First-principles data

GdLu2Co6 [#2] by r2SCAN → largest atomic moment 7.31 μB, magnetisation 0.01 T, size of the spin polarisation at Fermi level 32 %, lead of parallel spins over the best other order -43 meV per magnetic atom
EuCdSi [#189] by r2SCAN → largest atomic moment 6.78 μB, magnetisation 1.16 T, size of the spin polarisation at Fermi level 67 %, lead of parallel spins over the best other order 6 meV per magnetic atom
NbCrGe [P-62m] by r2SCAN → largest atomic moment 2.68 μB, magnetisation 0.59 T, size of the spin polarisation at Fermi level 69 %
BaFe2O3 [#44] by r²SCAN+U → largest atomic moment 3.29 μB, magnetisation 0.00 T, lead of parallel spins over the best other order -61.8 meV per magnetic atom
CoFeSe2 [#115] by r²SCAN+rVV10 → largest atomic moment 3.10 μB, magnetisation 0.00 T
Ba2CuO3 [#71] by PBEsol (remark: the magnetic order is undecided) → largest atomic moment 0.06 μB, magnetisation 0.01 T, size of the spin polarisation at Fermi level 32 %, lead of parallel spins over the best other order 1 meV per magnetic atom
tetragonal iron hemiboride [#140] by r2SCAN → largest atomic moment 2.45 μB, magnetisation 1.97 T, size of the spin polarisation at Fermi level 58 %, lead of parallel spins over the best other order 164.5 meV per magnetic atom; vs experimental value: ordered moment 1.9 μB (tetragonal CuAl2-type, for Fe), saturation magnetisation 1.51 T (293 K)
NiAs-type chromium(II) telluride by r²SCAN+rVV10 → largest atomic moment 3.84 μB, magnetisation 1.00 T, size of the spin polarisation at Fermi level 100 %, lead of parallel spins over the best other order 83 meV per magnetic atom; vs experimental value: ordered moment 2.45 μB (NiAs type, for Cr), saturation magnetisation 0.302 T (298 K)
NiPdF4 [#14] by r2SCAN → largest atomic moment 1.70 μB, magnetisation 0.00 T, lead of parallel spins over the best other order -41 meV per magnetic atom
KCa3OsO6 [#167] by r2SCAN → largest atomic moment 1.34 μB, magnetisation 0.00 T, lead of parallel spins over the best other order -27 meV per magnetic atom
FeNi2Pt [#131] by r²SCAN+rVV10 → largest atomic moment 3.34 μB, magnetisation 1.27 T, size of the spin polarisation at Fermi level 53 %, lead of parallel spins over the best other order 89 meV per magnetic atom
Ca2CoOsO6 [#14] by r²SCAN+U → largest atomic moment 2.58 μB, magnetisation 0.10 T, size of the spin polarisation at Fermi level 100 %, lead of parallel spins over the best other order -52 meV per magnetic atom; vs experimental value: saturation moment per atom 0.177 μB (powder, 5 K, SQUID hysteresis loop to 5 T)
Cs4Tl3Fe2F11 [#139] by r²SCAN+U → largest atomic moment 3.42 μB, magnetisation 0.00 T, lead of parallel spins over the best other order -30 meV per magnetic atom
Gd2NiAu [Amm2] by r2SCAN → largest atomic moment 7.17 μB, magnetisation 1.92 T, size of the spin polarisation at Fermi level 7 %, lead of parallel spins over the best other order 6 meV per magnetic atom
NiZrF6 [Fm-3m] by r2SCAN → largest atomic moment 1.74 μB, magnetisation 0.00 T, lead of parallel spins over the best other order -3 meV per magnetic atom
MnVO4 [#109] by r²SCAN+U → largest atomic moment 2.73 μB, magnetisation 0.81 T, lead of parallel spins over the best other order 21 meV per magnetic atom